Compound  Space group  Case  Method  Remark  Result  observed
Cs2MgH2F2  I4/mmm  +3% uniaxial strain along [001], other dimensions held  LDA  -  calculated Eg (direct) 3.519 eV  -
NbSSe  P-6m2, no. 187  under uniaxial strain of -3% in the [0001] direction  GFN1-xTB (tight binding)  -  calculated energy band gap 0.00 eV  -
YNi2B2C  I4/mmm, no. 139  under biaxial strain of +1% in the (001) plane  PBE  -  perpendicular strain ε⊥ along the (001) normal -1.052 %  -
VNbN2  P4/mmm, no. 123  -  HSE06  -  calculated energy band gap 0.00 eV  -
PbHfO3  I4/m  -  r2SCANh  -  calculated energy band gap 3.54 eV  PbHfO3 (perovskite, Pbam): band gap = 3.4 eV (optical measurement)
AsTaS4  Cmmm  -  PBE  -  formation energy per atom -0.43 eV atom⁻¹  -
Ir  -  -  LDA  -  volume 13.8 A^3/atom  volume = 14.15 Å³/atom (diffraction)
AlCu  P63/mmc  on the lattice of SnCu  PBEsol  -  electronic density of states near the Fermi level (within about 0.2 eV) 0.507 states/eV per atom; mean magnitude of the group velocity on the Fermi surface 8.958 10⁵ m/s  -
InGa2As3  Imm2, no. 44  under biaxial strain of +0.5% in the (010) plane  MACE-MPA-0 (machine-learned potential)  without LO-TO splitting  highest phonon wavenumber at q = 0 (without LO–TO splitting) 242 cm⁻¹  -
NiO2  -  two-dimensional structure  PBEsol  -  calculated Eg (direct) 1.543 eV  -
BaTiO3  Amm2  -  PBE  -  energy relative to the R3m phase 0.47 meV/atom  -
Al2SeS  P-6m2, no. 187  -  PET-OMat-S+D3(BJ) (machine-learned potential)  -  Voigt–Reuss–Hill shear modulus 18.87 GPa; E_VRH 47.34 GPa; elastic stiffness constant C11 98.03 GPa; elastic stiffness constant C12 29.64 GPa; elastic stiffness constant C13 11.10 GPa; elastic stiffness constant C33 34.07 GPa  -
Sc2GaN3  I4/mmm, no. 139  under uniaxial strain of -3.6% in the [001] direction  r2SCAN  -  volume 10.8 A^3/atom  -
wurtzite MgO  P63mc  -  PBEsol  -  lowest q = 0 optical phonon frequency ν_opt (minus sign if imaginary) 192.1 cm⁻¹; average high-frequency dielectric constant 3.010  MgO (phase not stated): electronic permittivity = 2.95 (square of refractive index, labelled sodium D line)
HfTiNb2N4  P2/m  -  PET-MAD-S 1.6 (machine-learned potential)  -  formation energy per atom -1.56 eV atom⁻¹  -
cubic perovskite MgSnO3  -  -  MACE-MPA-0 (machine-learned potential)  -  vL (polycrystal) 7.472 km/s; polycrystalline transverse sound velocity 4.080 km/s; Debye temperature from elastic constants 575.9 K  -
CuZn5O6  P3m1, no. 156  +2.25% [11-20]/[0001] shear strain  WC  -  magnetic moment per atom 0.00 μB/atom  -
ZnScZr2  Pmm2  at 6 GPa  PBE  -  electronic density of states near the Fermi level (within about 0.2 eV) 0.988 states/eV per atom  -
Cd2SSe  R-3m, no. 166  -  PBEsol  -  volume 21.1 A^3/atom  -
WMoSe4  P-6m2, no. 187  under biaxial strain of +3.6% in the (0001) plane  HSE06  -  calculated energy band gap 0.88 eV  Mo0.5W0.5Se2 (monolayer, P63/mmc): optical gap = 1.57 eV (monolayer, 300 K, photoluminescence)
ZnNi3O4  R-3m  +2% biaxial strain in the (0001) plane  PET-OMat-S (machine-learned potential)  -  energy relative to the unstrained structure 7.567 meV/atom; half-trace of the in-plane stress tensor (compression negative) 6.325 GPa  -
InAlB2Sb4  Cm, no. 8  under biaxial strain of -3% in the (001) plane  PBEsol  -  unit cell dimension a 13.59 Å; b 3.915 Å; cell parameter along the c axis 7.189 Å; volumetric mass density 5.705 g/cc; mean nearest-neighbour (NN) spacing 2.372 Å; shortest Sb–X distance (X in the first shell) 2.240 Å  -
Ba3Au2  R-3, no. 148  under an applied pressure of 3 GPa  PBEsol  -  volume 32.4 A^3/atom  -
Ta2MoCo9  R3m  +1.6% biaxial strain in the (0001) plane  PBEsol  -  calculated energy band gap 0.00 eV  -
GeSe  Pnma, no. 62  -  PBEsol  -  volume 21.7 A^3/atom  volume = 22.91 Å³/atom (diffraction)
CuAu-ordered Ga2PAs  -  under biaxial strain of +1% in the (001) plane  r2SCAN+rVV10  -  energy relative to the unstrained structure 2.256 meV/atom; half-trace of the in-plane stress tensor (compression negative) 1.440 GPa  -
CdSiCSe  P3m1, no. 156  -  MACE-MPA-0 (machine-learned potential)  -  lowest q = 0 optical phonon frequency ν_opt (minus sign if imaginary) 61.08 cm⁻¹  -
CdIn2Se4  I-42m, no. 121  under an applied pressure of 4.5 GPa  B3LYP  -  calculated Eg (direct) 1.840 eV  CdIn2Se4 (α, P-42m) at ambient pressure: smallest direct gap = 1.73 eV (absorption edge)
Fe3Co  R-3m, no. 166  under uniaxial strain of +1% in the [11-20] direction, other dimensions fixed  PBE  doubtful  electronic density of states near the Fermi level (within about 0.2 eV) 1.551 states/eV per atom; electron spin polarization in an energy window around EF 12.59 %; energy relative to the unstrained structure 0.937 meV/atom  -
La2Tl  P63/mmc, no. 194  -  LDA  -  electronic density of states near the Fermi level (within about 0.2 eV) 1.625 states/eV per atom  -
Ruddlesden-Popper Ba2SnO4  I4/mmm, no. 139  under biaxial strain of -3.6% in the (001) plane  rigid-ion Morse (force field)  -  energy relative to the unstrained structure 32.85 meV/atom; half-trace of the in-plane stress tensor (compression negative) -9.727 GPa  -
GeCo  Pm-3m  spins alternating (001) planes  PBE  -  electronic density of states near the Fermi level (within about 0.4 eV) 0.783 states/eV per atom; highest spin moment of any atom 0.632 Bohr magnetons; energy difference ΔE relative to the calculation started from ferromagnetic (FM) order 42.00 meV per Co atom  -